First-principles data

EuCoO₂ in Pbam, No. 55 by PBE+U -> lattice constant a 5.611 Å, lattice constant b 11.61 Å, lattice constant c 3.408 Å
thortveitite-type indium germanate by GGA-PBEsol -> lattice constant a 6.654 Å, lattice constant b 8.868 Å, lattice constant c 4.960 Å, density 5.649 g/cm³, mean distance to the nearest neighbour 1.823 Å, β of the conventional cell 102.1 °; vs lab value: a = 6.647, b = 8.773, c = 4.918 Å (300 K, X-ray diffraction, on the paper's own axes)
Fe2PtPdNi2 in P2/m by GGA-PBE -> lattice constant a 4.627 Å, lattice constant b 2.668 Å, lattice constant c 6.331 Å, density 11.27 g/cm³, mean distance to the nearest neighbour 2.529 Å, β of the conventional cell 90.50 °
SnSi2O6 in C222 by GGA-PBEsol -> lattice constant a 5.217 Å, lattice constant b 9.551 Å, lattice constant c 5.875 Å, density 3.073 g/cm³, mean distance to the nearest neighbour 1.654 Å
Ti₂CoNiGe₂ in Pmn2₁, No. 31, (001) biaxial strain, ε = +1.2% by GGA-PBE -> lattice constant a 3.811 Å, lattice constant b 6.330 Å, lattice constant c 7.039 Å, density 7.015 g/cm³, mean distance to the nearest neighbour 2.460 Å, shortest distance from Co to its first shell of neighbours 2.370 Å
Si₃GeSn₂ in I-4m2, No. 119 by GGA-PBEsol -> lattice constant a 4.134 Å, lattice constant c 17.56 Å, density 4.362 g/cm³, mean distance to the nearest neighbour 2.514 Å, shortest distance from Ge to its first shell of neighbours 2.458 Å, longest distance from Ge to its first shell of neighbours 2.458 Å
Hf₄Co₇Ge₆ in Im-3m, No. 229, P = 2.5 GPa by GGA-PBEsol -> lattice constant a 7.707 Å, density 11.33 g/cm³, mean distance to the nearest neighbour 2.470 Å, shortest distance from Co to its first shell of neighbours 2.387 Å, longest distance from Co to its first shell of neighbours 2.444 Å, change in volume -1.244 %
K6ZnSe4 in P63mc, +0.75% biaxial strain in the (0001) plane by r²SCAN -> lattice constant a 10.27 Å, lattice constant c 7.841 Å, density 2.857 g/cm³, mean distance to the nearest neighbour 2.947 Å, shortest distance from Se to its first shell of neighbours 2.531 Å, longest distance from Se to its first shell of neighbours 2.543 Å